[DFT (PBEsol)] CuZnGaSe₃ (Cm), Cm-ordered, unlike-pair fraction 57%: energy per atom referenced to the Cm-ordered phase with 71% unlike pairs = 25.95 meV/atom
[r²SCAN-L] Fe₂Pt (P-3m1), at a pressure of 10 GPa: average DOS within approximately ±0.2 eV of the Fermi level = 1.086 states/eV per atom, spin polarization ratio near the Fermi energy = -74.97 %, maximum local spin moment = 2.921 μ_B
[HSE12] aluminum nitride (Fm-3m), [110] axis strained uniaxially by -3%: volume per atom = 7.9 Å^3/atom [experimental value: unstrained AlN (P63mc): volume 10.43 Å³/atom (diffraction)]
[PET-OMat-S (machine-learned potential)] Ge₅Si₅C₂ (Cm), [010] axis strained uniaxially by +1.6%: volume per atom = 18.0 Å^3/atom
[r2SCAN meta-GGA] PdCdCu₃ (C2/c): average DOS within approximately ±0.2 eV of the Fermi level = 0.292 states/eV per atom
[vdW-DF2] C₂₀H₁₄N₂ (P-1), at a pressure of 2 GPa: directional harmonic mean hole mass ⟨1/mh*⟩⁻¹ = 2.754 m_e
[r²SCAN+D3(BJ)] TiSn₃S₈ (P3m1), [1-100] axis strained uniaxially by -1%: volume per atom = 22.0 Å^3/atom
[r2SCAN meta-GGA] TaNb₂Al₁₂ (Cm): volume per atom = 16.7 Å^3/atom